Simulation summary

* Si₄C₃Ge [No. 38], under uniaxial strain of +2.4% in the [010] direction: DFT-r2SCAN lattice parameter along the a axis 3.194 Å, length of lattice vector b 6.821 Å, unit-cell parameter c 9.373 Å, ρ 3.594 g/cc, mean distance to the closest neighbouring atom 1.963 Å, minimum first-shell distance around Ge 2.233 Å
* Y₆ScAlN₈ [No. 10]: LAK calculated min. direct gap 0.801 eV
* V₃Te₄ [No. 12], cell parameters taken from V₃Se₄: DFT-r2SCAN average DOS within approximately ±0.2 eV of the Fermi level 0.668 states/eV per atom
* TiCoCu2 [P4mm], +1.5% biaxial strain in the (001) plane: MACE-MPA-0 (machine-learned potential) energy difference ΔE with respect to the unstrained lattice 3.715 meV per atom, mean in-plane stress σ_∥ (positive = tensile) 3.160 GPa
* Mo3VSe4Te4 [Cm], +0.5% uniaxial strain along [100]: rev-vdW-DF2 atomic volume 23 Å3/atom
* CaGe2O5 [P-1], +3% uniaxial strain along [010]: rigid-ion Morse (force field) atomic volume 12 Å3/atom [lab value: unstrained CaGe2O5 (P-1): volume 11.35 Å³/atom (diffraction)]
* Ga₅Al₃N₈ [No. 8], under uniaxial strain of +1% in the [001] direction: DFT-PBEsol atomic volume 11 Å3/atom
* ZrMoCoSi₂ [No. 119]: MACE-MPA-0 (machine-learned potential) modulus of rigidity (Hill average) 45.08 GPa, aggregate Young's modulus Y (VRH) 124.7 GPa, C11 196.8 GPa, C12 168.5 GPa, C13 151.9 GPa, C33 263.4 GPa
* PrVO₂S [No. 123]: PET-OMat-S (machine-learned potential) (remark: without LO-TO splitting) highest phonon wavenumber at q = 0 (without LO–TO splitting) 491 cm^-1
* TaSbO₅ [No. 107]: DFT-PBEsol lattice parameter along the a axis 5.283 Å, unit-cell parameter c 9.235 Å, ρ 4.930 g/cc, mean distance to the closest neighbouring atom 1.894 Å
* Pb2SSe [P4/nmm], started as Pmn21: DFT-PBEsol (remark: doubtful: it includes the strain energy of another functional's geometry) ΔE (vs. P4/nmm phase) -1.66 meV per atom
* NaMo2O4 [I41/amd]: DFT-PBE (remark: doubtful: the average over energy may be far from the value at the Fermi level itself, and can even change the other way) average DOS within approximately ±0.4 eV of the Fermi level 0.478 states/eV per atom
* TaTiN₂ [No. 174]: DFT-PBEsol ρ 9.963 g/cc, mean distance to the closest neighbouring atom 2.053 Å, lattice parameter along the a axis 5.112 Å, unit-cell parameter c 5.674 Å, average Ti-site bond length (6 nearest neighbors) 2.112 Å
* Re2Se3S, sheet, on the lattice of Ta2Se3S: DFT-PBE (remark: doubtful) workfunction 4.7 eV
* GeSi₂O₆ [No. 21], under uniaxial strain of +2% in the [001] direction: rigid-ion Morse (force field) energy difference ΔE with respect to the unstrained lattice 1.655 meV per atom, stress along the uniaxial loading direction (positive for tension) 1.837 GPa
* LaPd₂P₂ [No. 139], +3.6% (001) biaxial strain: PET-OMat-S (machine-learned potential) energy difference ΔE with respect to the unstrained lattice 18.27 meV per atom, mean in-plane stress σ_∥ (positive = tensile) 4.348 GPa
* Pb₂BiVO₆ [No. 123]: DFT-PBEsol (remark: not the ground state) average DOS within approximately ±0.2 eV of the Fermi level 0.231 states/eV per atom, spin polarization near the Fermi level 75.82 %, highest spin moment of any atom 0.944 Bohr magnetons
* GeSiCSn [No. 25], pressure: 16 GPa: DFT-PBE maximum first-shell bond length around germanium 2.600 Å, volume change -12.82 %
* BaSrZr2O6 [Pmm2], -1.5% uniaxial strain along [001]: rigid-ion Morse (force field) (remark: doubtful) atomic volume 14 Å3/atom
* YPt₂InP [No. 129]: LDA+SOC average DOS within approximately ±0.2 eV of the Fermi level 0.628 states/eV per atom
* CaSe₂ [No. 139], under uniaxial strain of +1% in the [001] direction: PET-MAD-S 1.6+D3(BJ) (machine-learned potential) frequency of the lowest Γ-point optical mode (negative values denote imaginary frequencies) 20.69 cm^-1
* CsKWF₆ [No. 129]: DFT-PBEsol (remark: doubtful: it includes the strain energy of another functional's geometry) formation energy per atom -2.5 eV per atom
* Na₃ClI₂ [No. 164], +3% (0001) biaxial strain: PBE+D3 calculated band-gap energy 3.5 eV
* AuAlSe2 [P3m1]: DFT-PBE average DOS within approximately ±0.2 eV of the Fermi level 0.250 states/eV per atom, mean carrier speed at the Fermi energy 2.580 10⁵ m/s